{"compound": "Ge2SSe", "space_group": "P21/m", "system": "sheet, 4 layers", "experiment": "Ge2SSe (alloy, Pnma): ionisation energy 5.6 eV (XPS)", "method": "DFT (PBE)", "VBM depth below vacuum [eV]": 4.7}
{"compound": "ordered HfSnSe1.5S2.5", "space_group": "Cm", "system": "2D sheet, number of layers: 2", "method": "HSE03", "remark": "doubtful", "VBM depth below vacuum [eV]": 6.5}
{"compound": "In3PAsSb(010)", "space_group": "Imm2", "system": "d_slab = 8.9 Å", "method": "r2SCAN meta-GGA", "VBM depth below vacuum [eV]": 4.9}
{"compound": "ordered ZnS0.5Se0.5(11-20)", "space_group": "R3m", "system": "d_slab = 3.9 Å", "method": "PBE+D3(BJ)", "VBM depth below vacuum [eV]": 5.9}
{"compound": "Ge4S5Se3", "system": "sheet", "method": "HSE06 hybrid DFT", "remark": "doubtful: the step to a band edge, which was taken from another method's bands, may not hold here", "VBM depth below vacuum [eV]": 6.0}
{"compound": "SnSi2Ge3(11-20)", "space_group": "P3m1", "system": "slab thickness 6.0 Å, H-passivated", "method": "r2SCAN meta-GGA", "VBM depth below vacuum [eV]": 4.8}
{"compound": "HfMoN2O2(110)", "space_group": "C2/m", "system": "d_slab = 11.2 Å", "method": "r2SCAN meta-GGA", "VBM depth below vacuum [eV]": 6.2}
{"compound": "InGaAl2P4", "space_group": "Cm", "system": "(010) surface, 7.9 Å film", "method": "HSE06@PBE", "VBM depth below vacuum [eV]": 6.0}
{"compound": "Ga3NO3(0001)", "space_group": "P63/m", "system": "d_slab = 4.7 Å", "method": "DFT (PBEsol)", "VBM depth below vacuum [eV]": 5.5}
{"compound": "SnO2 (tin(IV) oxide)", "space_group": "P3121", "system": "(0001) slab, d_slab = 8.3 Å", "experiment": "SnO2 (P42/mnm): ionisation energy 8.6 eV", "method": "HSE06@PBE", "VBM depth below vacuum [eV]": 8.8}
{"compound": "4H-plumbous iodide", "system": "2D sheet, number of layers: 3", "method": "r2SCAN+D3(BJ)", "VBM depth below vacuum [eV]": 6.5}
{"compound": "GeAsSe", "space_group": "Pnna", "system": "2D sheet, 1L nanosheet", "method": "HSE06@PBE", "VBM depth below vacuum [eV]": 6.2}
{"compound": "SiO2 (silicon(IV) oxide)", "system": "(0001)-cut slab, thickness ~7 Å, S replacing the outermost O atoms", "method": "DFT (PBEsol)", "VBM depth below vacuum [eV]": 7.1}
{"compound": "ZnSnN2 (zinc tin nitride)", "space_group": "P3m1", "system": "(11-20) slab, d_slab = 3.4 Å", "method": "r2SCAN meta-GGA", "VBM depth below vacuum [eV]": 5.6}
{"compound": "GaAlO3", "space_group": "R3m", "system": "2D sheet, 1L nanosheet", "method": "r2SCAN+D3(BJ)", "remark": "doubtful", "VBM depth below vacuum [eV]": 8.9}
{"compound": "6H-ZnS", "space_group": "P63mc", "system": "(10-10) surface, 4.4 Å film", "experiment": "ZnS (phase not stated): ionisation energy 7.6 eV", "method": "DFT (PBEsol)", "VBM depth below vacuum [eV]": 4.9}
{"compound": "ZnSiP2", "space_group": "P3m1", "system": "(11-20) surface, 7.5 Å film", "method": "DFT (PBE)", "VBM depth below vacuum [eV]": 5.2}
{"compound": "GaAl2N3", "space_group": "Cmc21", "system": "(100) surface, 14.1 Å film", "method": "DFT (PBE)", "VBM depth below vacuum [eV]": 5.9}
{"compound": "AlAs (aluminium arsenide)", "system": "(10-10)-cut slab, thickness ~14 Å, P replacing the outermost As atoms", "method": "HSE06 hybrid DFT", "VBM depth below vacuum [eV]": 6.0}
{"compound": "CdSb", "space_group": "Pbca", "system": "(010) surface, 8.4 Å film", "method": "DFT (PBE)", "VBM depth below vacuum [eV]": 4.5}
{"compound": "ZrO2", "space_group": "P42/nmc", "system": "(100) surface, 5.4 Å film", "method": "DFT (PBEsol)", "VBM depth below vacuum [eV]": 4.7}
{"compound": "FeOCl-type zirconium nitride bromide", "system": "2D sheet, 1L nanosheet", "method": "PBE+D3(BJ)", "VBM depth below vacuum [eV]": 6.4}
{"compound": "ordered ZnSe0.5Te0.25S0.25(100)", "space_group": "I-42m", "system": "d_slab = 5.7 Å", "method": "r2SCAN meta-GGA", "VBM depth below vacuum [eV]": 6.1}
{"compound": "InSbTe3", "space_group": "R3m", "system": "2D sheet, number of layers: 2", "method": "optB88-vdW", "remark": "doubtful", "VBM depth below vacuum [eV]": 4.7}
{"compound": "AlInGa4P4As2(010)", "space_group": "Cm", "system": "d_slab = 5.9 Å", "method": "DFT (PBEsol)", "VBM depth below vacuum [eV]": 5.3}
{"compound": "H2P2ZrO6", "space_group": "P-3m1", "system": "2D sheet, 1L nanosheet", "method": "PBE+D3(BJ)", "VBM depth below vacuum [eV]": 6.5}
{"compound": "KNa2Cl3(010)", "space_group": "Immm", "system": "d_slab = 14.8 Å", "method": "DFT (PBEsol)", "VBM depth below vacuum [eV]": 6.4}
{"compound": "Sn2Sb2Se5", "space_group": "Cm", "system": "(010) surface, 5.9 Å film", "method": "WC", "VBM depth below vacuum [eV]": 4.7}
{"compound": "ordered Sn0.5Ge0.25Si0.25(11-20)", "space_group": "R3m", "system": "slab thickness 8.6 Å, H-passivated", "method": "DFT (PBEsol)", "VBM depth below vacuum [eV]": 4.5}
{"compound": "ordered Ga0.5Al0.5N(100)", "space_group": "Pmn21", "system": "d_slab = 7.9 Å", "method": "DFT (PBEsol)", "VBM depth below vacuum [eV]": 5.8}
{"compound": "Ga2AlPAs2(11-20)", "space_group": "P3m1", "system": "d_slab = 8.0 Å", "method": "DFT (PBE)", "VBM depth below vacuum [eV]": 5.2}
{"compound": "RbBSe3(010)", "space_group": "P21/c", "system": "d_slab = 18.4 Å", "method": "MS2", "VBM depth below vacuum [eV]": 4.0}